First-principles data

## CoBaO2 (space group Cmmm)
r2SCAN+U results
shear modulus: 58 GPa
elastic modulus (E): 147 GPa

## Pt3CuO4 (space group Pm-3n)
DFT-r2SCAN results
heat of formation: -0.44 eV per atom

## stannite Cu2CdGeSe4 (space group I-42m)
DFT-HSE06 results
heat of formation: -0.47 eV per atom

## Nb5CsO13 (space group P2_1/m)
DFT-r2SCAN results
magnetization M: 0.00 Bohr magnetons per atom

## TiPbO4 (space group Cmmm)
r2SCAN+rVV10 results
crystal density: 7.32 g/cc
E_compound − E_competing phases: 52 meV/atom
cohesion energy: 5.39 eV per atom

## AlMg2BiO6 (space group R3), ion: Cu, by: interstitial, directions: 1
a learned potential (on structures that it relaxed and DFT didn't) results
copper interstitial migration energy along the most favorable pathway (machine-learning potential): 0.99 eV

## B2 NiMn (space group Pm-3m)
DFT-r2SCAN results
average volume per atom: 12.5 Å3/atom
observed: volume 13.23 Å³/atom (diffraction)

## ReTlO3 (space group Cmcm)
DFT-r2SCAN results
theoretical band-gap energy: 0.00 eV

## Hf5Sc18LaN24 (space group P-3m1)
DFT-r2SCAN results
shear modulus: 168 GPa
elastic modulus (E): 403 GPa

## ZrSb2O7 (space group C2/c)
DFT-HSE06 results
theoretical lowest direct bandgap: 3.44 eV
theoretical band gap with SOC: 3.43 eV

## Al3Ni4Ge (space group R3)
DFT-r2SCAN results
heat of formation: -0.54 eV per atom

## CsAg3I4 (space group C2/m)
r2SCAN+rVV10 results
average volume per atom: 36.6 Å3/atom

## scheelite-type VYO4
DFT-HSE06 results
heat of formation: -3.11 eV per atom

## Al2VO4 (space group Imma)
DFT-r2SCAN results
maximum on-site magnetic moment: 1.98 μ_B
magnetisation μ0M: 0.51 T
energetic preference for ferromagnetism over the lowest-lying alternative ordering: 3 meV per magnetic atom

## Ti4NbN5 (space group R-3m), interstitial H
DFT-r2SCAN results
Δμ_tot of the cell upon incorporation of a single H atom: 0.00 μ_B

## Ta2La3LiO8F4 (space group I4_1/a)
DFT-r2SCAN results
bulk modulus K: 103 GPa